First-principles data

Task: estimate the LDA result for HfTa2NbSi4 [Pmm2].
Answer: theoretical density 9.820 g/cm³, ⟨d$_{NN}$⟩ 2.636 angstrom, unit-cell parameter a 3.324 angstrom, lattice constant b 7.937 angstrom, lattice parameter c 4.779 angstrom and average Nb-site bond length (12 nearest neighbors) 2.860 angstrom

Task: estimate the vdW-DF-C09 result for L12 TaIr3 [Pm-3m] (+0.75% biaxial strain in the (001) plane) (remark: without LO-TO splitting).
Answer: maximum zone-center phonon frequency (no LO-TO splitting) 180 1/cm

Q: What does PET-OMat-S (machine-learned potential) give for Sc2CuGa8 [P4/mmm]?
A: The formation energy per atom is -0.37 eV/atom.

Task: estimate the GGA-PBEsol result for HfTiO4 [Pmc21] (+0.75% biaxial strain in the (100) plane).
Answer: lowest zone-center optical phonon frequency (negative if imaginary) 31.86 1/cm, ⟨ε$_∞$⟩ 3.684 and directionally averaged long-wavelength refractive index 1.919
When HfTiO4 (orthorhombic, Pbcn) is measured, the refractive index is 2.2 (film, at 550 nm, annealed, XPS Hf:Ti 0.38:0.62).

Q: What does optB86b-vdW give for tetragonal O$_8$ScSi$_2$Ta [#119] (+2% axial strain along [001] at fixed cross-section)?
A: The hole effective mass (harmonic mean over directions) is 2.442 m_e.

Q: What does MACE-MPA-0 (machine-learned potential) give for hexagonal GaIn$_2$ScTe$_6$ [#187]?
A: The C$_{11}$ is 42.71 GPa, the C$_{12}$ is 48.80 GPa, the C$_{13}$ is 21.31 GPa, the C$_{33}$ is 67.66 GPa and the C$_{44}$ is 4.24 GPa.

Q: What does PET-MAD-S 1.6+D3(BJ) (machine-learned potential) give for TiO2 [Pa-3] (on the lattice of SnO2)?
A: The incompressibility is 133 GPa.
As measured, unstrained TiO2 (rutile, P42/mnm) has a bulk modulus of 215 GPa.

Q: What does MACE-MPA-0 (machine-learned potential) give for Zn2HgS2Se [P3m1]?
A: The formation energy per atom is -0.53 eV/atom.

Q: What does GGA-PBE give for InScO3 [P63/mmc] (on the lattice of InGaO3)?
A: The calculated energy gap is 2.78 eV.

Q: What does HSEsol give for tetragonal AlBiO$_3$ [#140] (in the unit cell of InAlO$_3$)?
A: The calculated energy gap is 2.69 eV.

Q: What does PBE+D3(BJ) give for cubic ClCs [#225] (in the unit cell of RbCl)?
A: The static relative permittivity is 4.6.
Experimentally, unstrained ClCs (Pm-3m) has a static permittivity of 7.2 (infrared reflectivity oscillator fit).

Task: estimate the PET-MAD-S 1.6 (machine-learned potential) result for YAgZnP2 [P3m1] (on the lattice of LaAgZnP2).
Answer: incompressibility 64 GPa

Task: estimate the GGA-PBEsol result for a freestanding sheet of HfS$_2$ (uniaxial Δa/a$_0$ = -1%, with a the shortest lattice vector).
Answer: ionisation energy 6.36 eV

Task: estimate the GGA-PBEsol result for monoclinic AlGaHfMoO$_8$ [#8] (under biaxial strain of -1.2% in the (010) plane) (remark: doubtful).
Answer: hole effective mass (harmonic mean over directions) 6.913 m_e

Q: What does r²SCAN give for orthorhombic CGe$_4$Si$_3$Sn$_2$ [#44]?
A: The unit-cell parameter a is 3.879 angstrom, the lattice constant b is 3.938 angstrom, the lattice parameter c is 27.99 angstrom, the theoretical density is 4.848 g/cm³ and the ⟨d$_{NN}$⟩ is 2.361 angstrom.

Task: estimate the PBE+D3(BJ) result for tetragonal CS$_2$Ti$_2$ [#139].
Answer: cell volume per atom 16.6 Å³/atom

Q: What does PET-OMAD-S (machine-learned potential) give for RbBSe3 [P21/c] (+1.6% biaxial strain in the (100) plane)?
A: The cell volume per atom is 27.0 Å³/atom.
When unstrained RbBSe3 (P21/c) is measured, the volume is 26.77 Å³/atom (diffraction).

Q: What does GGA-PBEsol give for Li2NbTaO6 [R3]?
A: The theoretical density is 5.753 g/cm³, the ⟨d$_{NN}$⟩ is 1.948 angstrom, the unit-cell parameter a is 5.201 angstrom, the lattice parameter c is 14.19 angstrom and the average Ta-site bond length (6 nearest neighbors) is 2.001 angstrom.

Q: What does SevenNet-l3i5 (machine-learned potential) give for cubic O$_6$Pb$_2$ScTa?
A: The cell volume per atom is 13.8 Å³/atom.

Q: What does GGA-PBEsol give for tetragonal ClIn$_3$O$_4$ [#123] (in the unit cell of Y$_3$O$_4$Cl) (remark: doubtful)?
A: The density of states within about 0.2 eV of the Fermi energy is 0.029 states/eV per atom.

Task: estimate the GGA-PBE result for NaBi [P4/mmm] (at 1.5 GPa).
Answer: cell volume per atom 27.9 Å³/atom

Task: estimate the PBE+D3(BJ) result for orthorhombic Al$_2$LaLuO$_6$ [#51] (-3.6% equibiaxial strain in (010), other strain components zero).
Answer: calculated energy gap 4.00 eV

Q: What does MEAM (force field) give for orthorhombic FeMnNi [#44] (under biaxial strain of +1.2% in the (001) plane)?
A: The cell volume per atom is 11.9 Å³/atom.

Task: estimate the r²SCAN result for anatase-type O$_2$Sn (pressurized to 9 GPa).
Answer: calculated energy gap 2.75 eV
Measurements on O2Sn (phase not stated) at ambient pressure find a band gap of 3.6 eV (macroscopic bulk).